| Compound | Symmetry | System | Theory | Remark | Result | observed |
|---|---|---|---|---|---|---|
| Ga$_{2}$AlNAs$_{2}$ | I$\bar{4}$m2 | - | PET-MAD-S 1.6 (machine-learned potential) | - | bulk modulus B$_{0}$ 91 GPa | - |
| GaAs | - | biaxial ε$_{∥}$ = +3%, (001) plane | CHGNet 0.3.0+D3(BJ) (machine-learned potential) | - | energy difference ΔE with respect to the unstrained lattice 2.712 meV atom⁻¹; direction-averaged in-plane stress σ$_{ip}$ (positive for tension) 0.471 GPa | - |
| half-Heusler TiPtGe | F$\bar{4}$3m | - | r2SCAN | - | computed E$_{gap}$ 1.1 eV | - |
| AlB2-type LuB$_{2}$ | - | - | PBE | - | volume 11 A^3/atom | volume 11.26 Å³/atom (diffraction) |
| antifluorite Mg$_{2}$Si | - | - | PET-MAD-S 1.6+D3(BJ) (machine-learned potential) | - | volume 21 A^3/atom | volume 21.34 Å³/atom (diffraction) |
| Zr$_{2}$RuSi | P6$_{3}$/mmc | - | PBEsol | - | density 7.053 g/cm³; ⟨d$_{NN}$⟩ 2.709 Å; cell length a 3.330 Å; c-axis length 15.28 Å; Si-site bond length averaged over the 6 nearest neighbours 2.712 Å | - |
| TaWRuC | P-6m2 | - | r2SCAN | - | volume 13 A^3/atom | - |
| BAl$_{2}$P$_{3}$ | P3m1 | - | PBEsol | - | volume 17 A^3/atom | - |
| TaAl2B6 | R-3m | - | PBEsol | - | computed E$_{gap}$ 0.0 eV | - |
| CsAu$_{2}$ | P6/mmm | - | RPBE | - | DOS near E$_{F}$ (about ±0.2 eV) 0.202 states/eV per atom | - |
| TiTaGe2 | Pmmm | - | r2SCAN | without LO-TO splitting | top zone-centre optical mode 221 cm^-1 | - |
| OsO2 | P42/mnm | - | PBEsol | without LO-TO splitting | top zone-centre optical mode 733 cm^-1 | highest zone-centre phonon 726 cm⁻¹ (single crystal, polarized Raman) |
| rock-salt NbC | Fm-3m | at 7.5 GPa | PBEsol | - | resistivity ρ at 300 K 16 μΩ cm | NbC (Fm-3m) at ambient pressure: resistivity 35 μΩ cm (298 K) |
| cubic BAs | F-43m | at 5 GPa | PBE+D3 | - | volume 13 A^3/atom | BAs (F-43m) at ambient pressure: volume 13.63 Å³/atom (diffraction) |
| Ca$_{2}$ZnN$_{2}$ | I4/mmm | 8 GPa | PBEsol | - | volumetric strain -7.472 % | - |
| TiSiN | I$\bar{4}$m2 | - | LDA | doubtful: it includes the strain energy of another functional's geometry | heat of formation -1.0 eV atom⁻¹ | - |